DFT results

crystal & symmetry & case & method & calculated band gap [eV] & experiment \\
\hline
BaTeO3 (001) surface & P21/m, monoclinic & 13.5 Å film & PBEsol & 2.42 & BaTeO3 (P21/m): optical gap 3.8 eV (from a Tauc plot for direct transitions, at an unstated temperature, by diffuse reflectance, on a powder) \\